Task: estimate the r2SCAN result for Al2GaAs2Sb [No. 119] (remark: without LO-TO splitting).
Answer: highest phonon wavenumber at q = 0 (without LO–TO splitting) 374 cm^-1

Task: estimate the rVV10 result for TiSnPtSe6 [P3m1] (+2.4% biaxial strain in the (0001) plane).
Answer: mean atomic volume 24.4 Å³ per atom

Experiment gives MoAs2 (C2) a volume of 16.77 Å³/atom (diffraction).
Q: What does PBEsol give for MoAs2 [No. 194]?
A: The mean atomic volume is 18.6 Å³ per atom.

Q: What does r2SCAN give for Zn12Mn [No. 204] (cell parameters taken from MnAl12)?
A: The N(E) within ~0.4 eV of EF is 0.356 states/eV per atom, the spin polarization ratio near the Fermi energy is -8.92 % and the maximum atom-resolved spin moment is 3.762 μB.

Q: What does HISS give for B2 AlPd [No. 221] (-1.2% biaxial strain parallel to (001)) (remark: doubtful: the k-mesh, or the interpolation on it, may be too coarse)?
A: The frequency of the lowest Γ-point optical mode (negative values denote imaginary frequencies) is 234.8 cm^-1.

Q: What does r2SCAN+rVV10 give for LaH2Br [No. 166]?
A: The computed smallest direct gap is 3.151 eV.

Q: What does r2SCAN give for HfSc2In [No. 123]?
A: The ρ_calc is 6.983 g cm⁻³, the average nearest-neighbor distance is 3.121 angstrom, the a is 3.291 angstrom, the lattice parameter c is 8.414 angstrom and the average of the 12 shortest interatomic distances from the In site is 3.167 angstrom.

Task: estimate the PBEsol+D3(BJ) result for Al2SrS4 [No. 97] (-1.6% biaxial strain parallel to (110)).
Answer: mean atomic volume 21.4 Å³ per atom

Q: What does vdW-DF-cx give for Au2LaSrP2 [No. 164]?
A: The frequency of the lowest Γ-point optical mode (negative values denote imaginary frequencies) is 70.63 cm^-1.

Experimentally, NbAlO4 (C2/m) has a thermal conductivity of 2 W/(m K) (polycrystal, 90.6% dense, 298 K, laser flash with DSC heat capacity).
Q: What does r2SCAN give for NbAlO4 [No. 18]?
A: The frequency of the lowest Γ-point optical mode (negative values denote imaginary frequencies) is 132.0 cm^-1, the directionally averaged lattice thermal conductivity κL at room temperature is 5.684 W/m·K and the average lattice thermal conductivity of the isotopically pure crystal at room temperature is 5.685 W/m·K.

Q: What does HSE06 give for ordered MgS0.5Se0.5 [No. 115] (+1.5% (100) biaxial strain, out-of-plane dimension fixed)?
A: The computed energy gap is 3.68 eV.

Task: estimate the LDA result for ordered Sc0.5In0.25Al0.25N [No. 6] (remark: doubtful).
Answer: directional harmonic mean hole mass ⟨1/mh*⟩⁻¹ 1.093 m_e